Simulation summary

With r²SCAN, we obtain for Sr2Ir4InSb3 (space group P-4m2) an avg. Bader vol. (Sr) of 18.1 Å³, an avg. Bader vol. (Ir) of 25.0 Å³, an avg. Bader vol. (In) of 18.0 Å³ and an avg. Bader vol. (Sb) of 21.6 Å³.

Calculations on Ca2GeTe4 (space group Pnma) with r2SCAN+rVV10 yield an energy spacing of the two uppermost valence bands of 0.00 eV.

With r2SCAN+rVV10, we obtain for C6H15NO2 (space group P-1) a V/N of 8.0 Å3/atom. Experiment gives it a volume of 8.81 Å³/atom (diffraction).

Calculations on Ni6GaAs (space group P4/mmm) with r²SCAN yield an interband part of Im ε(ω) at a photon energy of 3 eV of 9.5 and an interband part of Im ε(ω) at a photon energy of 5 eV of 8.2.

Calculations on Co5Zn2SiB2 (space group P4/mbm) with r²SCAN yield an interband part of Im ε(ω) at a photon energy of 3 eV of 9.4 and an interband part of Im ε(ω) at a photon energy of 5 eV of 8.1.

With r²SCAN, we obtain for Mn5GeSi2 (space group Amm2) a Js of 1.60 T and a spin polarization at the Fermi level of -7 %.

Calculations on Tl2BaNp3O12 (space group C2/m) with r2SCAN+U yield a net magnetization of 0.06 μB/atom.

Calculations on Cu3Sn (space group R-3m) with r²SCAN yield a DOS at the Fermi level (SOC included) of 0.26 per eV per atom.

Calculations on LaPt5Sb (space group R-3) with r²SCAN yield a principal EFG component Vzz at the Sb site of -27.2 ×10²¹ V/m², an EFG asymmetry (Sb) of 0.00, a Sb NQCC (absolute value) of 357 MHz and a maximum antimony nuclear quadrupole resonance (NQR) frequency of 107 MHz.

With r²SCAN, we obtain for Fe2RhSi (space group P4mm) an avg. Bader vol. (Fe) of 10.8 Å³, an avg. Bader vol. (Rh) of 15.8 Å³ and an avg. Bader vol. (Si) of 10.5 Å³.

With r²SCAN, we obtain for Ag4As (space group I4/m) a reflectivity (450 nm) of 58 %, a reflectivity (550 nm) of 59 %, a reflectivity (633 nm) of 60 % and a reflectivity (650 nm) of 60 %.

With r2SCAN+U, we obtain for CuNi2(PO4)2 (space group P-1) a V/N of 10.9 Å3/atom.

With r2SCAN+rVV10, we obtain for K(NH3)2Br (space group C2/c) a V/N of 12.5 Å3/atom.

Calculations on MnAgZn2 (space group Fm-3m) with r²SCAN yield a Mn local moment of 3.97 μ_B and a Zn local moment of -0.04 μ_B.

With r²SCAN, we obtain for Sc7Ir2Te2 (space group Imm2) a Fermi-level density of states of 0.57 per eV per atom.

With r²SCAN, we obtain for Li4WO5 (space group P-1) an energy spacing of the two uppermost valence bands of 0.03 eV.